First-principles data

Formula, Symmetry, System, experiment, Theory, Remark, Result
SrAsFeReO₆, R3, -, -, PET-OMat-S (machine-learned potential), -, average volume per atom 14 Å3/atom
LaNdBi₂, R3̄m, -, -, PBE, -, E_f -1.0 eV atom⁻¹
spinel ZnCr₂O₄, -, -2.4% (001) biaxial strain, "unstrained ZnCr2O4 (cubic spinel, Fd-3m): highest zone-centre phonon = 688 cm⁻¹ (single crystal, 300 K, Raman scattering)", MACE-MPA-0 (machine-learned potential), not the ground state; without LO-TO splitting, highest Γ-point phonon frequency 633 1/cm
γ-Si₃N₄, Fd3̄m, -, -, PBE+D3, doubtful: it includes the strain energy of another functional's geometry, E − E(P63/m) 113.9 meV atom⁻¹
TiIr3O8, C2/m, +3.6% uniaxial strain along [010], -, SevenNet-l3i5 (machine-learned potential), -, average volume per atom 11 Å3/atom
ScTaC₂, P6₃/mmc, -, -, PET-OMat-S (machine-learned potential), -, Hill shear modulus 120.8 GPa; Hill-averaged Young's modulus 306.0 GPa; elastic tensor component C11 403.6 GPa; elastic tensor component C12 110.1 GPa; elastic tensor component C13 153.0 GPa; elastic tensor component C33 329.4 GPa
SnPb₄Si, P3m1, at a pressure of 1.5 GPa, -, PBE, -, average volume per atom 37 Å3/atom
Pd₄In₅Ga₃, P4̄3m, -, -, r²SCAN, -, E_f -0.4 eV atom⁻¹
CaPbHf₂O₆, P4/mmm, -, -, SevenNet-l3i5 (machine-learned potential), -, E_f -2.9 eV atom⁻¹
In2Al2PBi3, Pmm2, +2.4% biaxial strain in the (010) plane, -, MACE-MPA-0 (machine-learned potential), -, elastic strain energy 6.836 meV atom⁻¹; half-trace of the in-plane stress tensor (compression negative) 1.387 GPa
Ni₄AuCuSn₂, R3̄m, -, -, PET-OMat-S (machine-learned potential), -, lowest q = 0 optical phonon frequency ν_opt (minus sign if imaginary) 67.10 1/cm
Cs6OBr4, R-3c, -1.5% biaxial strain in the (10-10) plane, -, PBEsol, -, average volume per atom 41 Å3/atom
Co4NiSi10, Immm, -1.6% biaxial strain in the (001) plane, -, MACE-MPA-0 (machine-learned potential), -, average volume per atom 13 Å3/atom
CaZnO₂, P4̄m2, -, -, HSE06@PBE, -, calculated band gap 3.4 eV
δ-WN, P6̄m2, -, -, SCAN, doubtful: it includes the strain energy of another functional's geometry, energy difference ΔE with respect to the wurtzite phase -22.64 meV atom⁻¹
CuPt-ordered In₂PAs, -, at a pressure of 1 GPa, -, GFN1-xTB (tight binding), -, average volume per atom 27 Å3/atom